Calculated properties

* Cr2FeP3 (space group Pnma), double counting: fixed, bands: pbesol, kelvin: 600: PBEsol+DMFT at 600 K with a fixed double counting magnetic ions' share of the states at the poorer edge of the gap by DMFT, taken as 0 if there is no gap or a wide band sets it 0.00 %
* BeCN2 (space group Cmc21): HSE06 hybrid DFT calculated least direct gap 3.48 eV
* Y₂MgS₄ (space group I4̄m2): r2SCAN+rVV10 bulk modulus 81 GPa
* MgV₃O₄ (space group Pm3̄m): r2SCAN+U formation energy -2.34 eV per atom
* fluorite-type LaH2 (space group Fm-3m): r2SCAN meta-GGA bulk modulus 64 GPa; vs expt.: bulk modulus 66.7 GPa (at room temperature, by high-pressure x-ray diffraction)
* SbCl₄F (space group I4/m): optB86b-vdW volume 25.4 Å³ per atom
* YFeSi (space group Pnma): DFT (PBEsol) shear modulus 58 GPa, Young's modulus 147 GPa
* MoTcC₂ (space group R3̄m): r2SCAN meta-GGA bulk modulus 364 GPa
* SrCa3Cr4O8 (space group P4/mmm): r2SCAN+U shear modulus 83 GPa, Young's modulus 204 GPa
* Cu₂CdGeSe₂S₂ (space group C2): HSE06 hybrid DFT calculated band gap 1.20 eV
* Pd₂O(SO₄) (space group I4₁/a): r2SCAN+rVV10 volume 11.9 Å³ per atom
* Mn₃B (space group P4₂/n): r2SCAN meta-GGA density 7.09 g/cm³, energy above competing phases 64 meV/atom, cohesive energy 4.14 eV/atom, states at Fermi level 0.45 per eV per atom
* Cu₃Cr₂F₁₇ (space group C2/m): r2SCAN+rVV10 formation energy -2.14 eV per atom
* AlPS₄ (space group I4̄): r2SCAN meta-GGA shear modulus 18 GPa, Young's modulus 44 GPa
* AlTiN₂ (space group R3̄m): r2SCAN meta-GGA volume 8.9 Å³ per atom
* YIn₂N₃ (space group R3m): r2SCAN meta-GGA volume 15.5 Å³ per atom
* PbMnZrO₅ (space group R32): r2SCAN+U+rVV10 volume 12.2 Å³ per atom
* Fe5Pd (space group Cmmm): r2SCAN meta-GGA largest atomic moment 3.12 μB, magnetisation 2.25 T, size of the spin polarisation at Fermi level 54 %, lead of parallel spins over the best other order 156 meV per magnetic atom
* Ba₃Ni₂O₅ (space group Cmme): r2SCAN+U density 5.91 g/cm³, energy above competing phases 68 meV/atom
* CuPt₃CrS₅ (space group P3m1): r2SCAN+rVV10 largest atomic moment 2.63 μB, magnetisation 0.17 T, size of the spin polarisation at Fermi level 30 %, lead of parallel spins over the best other order 385 meV per magnetic atom
* CuBS₂ (space group Pmc2₁): r2SCAN meta-GGA volume 14.1 Å³ per atom
* CdI2-type SiS₂: HSE06 hybrid DFT calculated band gap 2.17 eV
* MgRu (space group C222₁): r2SCAN meta-GGA largest atomic moment 0.93 μB, magnetisation 0.09 T, size of the spin polarisation at Fermi level 25 %, lead of parallel spins over the best other order 8 meV per magnetic atom
* YAuF₆ (space group P4/mnc): r2SCAN+rVV10 magnetic moment 0.00 μB per atom